{"formula": "Fe4PtNi", "case": "film, in (110) orientation,, around 8 Å in thickness, indices relative to the ordered structure's axes, outermost Fe exchanged for Cu", "xc": "r²SCAN", "net magnetic moment μ [μB per atom]": 1.16}
{"formula": "PtFeO2", "case": "film, in (11-20) orientation,, around 8 Å in thickness, indices relative to the ordered structure's axes, outermost Fe exchanged for Ni", "xc": "vdW-DF2", "net magnetic moment μ [μB per atom]": 0.23}
{"formula": "GdZnPO(11-20) slab", "sg": "No. 166", "case": "thickness t = 9.7 Å", "xc": "r²SCAN", "net magnetic moment μ [μB per atom]": 1.75}
{"formula": "Pt8Pd", "case": "film, in (110) orientation,, film thickness ~12 Å, {100}-oriented with respect to the parent cubic axes, Ni in place of the outermost Pt", "xc": "PBEsol", "net magnetic moment μ [μB per atom]": 0.50}
{"formula": "UOSe(100) slab", "sg": "No. 129", "case": "thickness t = 3.8 Å", "xc": "PBEsol+SOC", "net magnetic moment μ [μB per atom]": 0.55}
{"formula": "ErCuPb", "sg": "No. 186", "xc": "r²SCAN", "net magnetic moment μ [μB per atom]": 0.96}
{"formula": "AmP", "sg": "No. 225", "xc": "LDA", "net magnetic moment μ [μB per atom]": 2.99}
{"formula": "MnRu5Ga4(110) slab", "sg": "No. 123", "case": "thickness t = 8.4 Å", "xc": "r²SCAN", "remark": "doubtful", "net magnetic moment μ [μB per atom]": 0.36}
{"formula": "Fe3Al2B2", "sg": "Cmmm", "case": "(100) surface, 7.2 Å film", "xc": "PBEsol", "net magnetic moment μ [μB per atom]": 0.46}
{"formula": "Sc2CoIn", "sg": "P4/mmm", "xc": "PBEsol", "net magnetic moment μ [μB per atom]": 0.12}
{"formula": "Hf2Zr2VSe10", "sg": "C2/m", "case": "sheet, 2 layers", "xc": "r²SCAN", "net magnetic moment μ [μB per atom]": 0.07}
{"formula": "Co4Ni(010) slab", "sg": "No. 71", "case": "thickness t = 3.5 Å", "xc": "HSE12s", "remark": "doubtful: the cells may be in different spin or electronic states, so their differences needn't come from the stated change", "net magnetic moment μ [μB per atom]": 1.97}
{"formula": "FeCoPt2", "sg": "I4/mmm", "xc": "PBEsol+SOC", "net magnetic moment μ [μB per atom]": 1.35}
{"formula": "hexagonal Fe3Ge", "xc": "PBEsol", "net magnetic moment μ [μB per atom]": 1.55, "measured": "net moment = 1.64 μB/atom (give or take 0.09, at 5 K, by vibrating-sample magnetometry, on a polycrystal)"}
{"formula": "PuTe", "sg": "Fm-3m", "case": "(110) surface, 4.3 Å film", "xc": "r²SCAN", "net magnetic moment μ [μB per atom]": 3.00}
{"formula": "CaCo4As2", "sg": "No. 136", "xc": "HISS", "remark": "doubtful: the cells may be in different spin or electronic states, so their differences needn't come from the stated change", "net magnetic moment μ [μB per atom]": 1.02}